Simulation summary

tetragonal NbAs (I4₁md); WC; volume: 17.2 Å³ per atom [measured: volume = 17.39 Å³/atom (diffraction)]
cubic AgPd₂Zn (Fm3̄m), Fm-3m starting geometry; PBEsol; volume: 14.7 Å³ per atom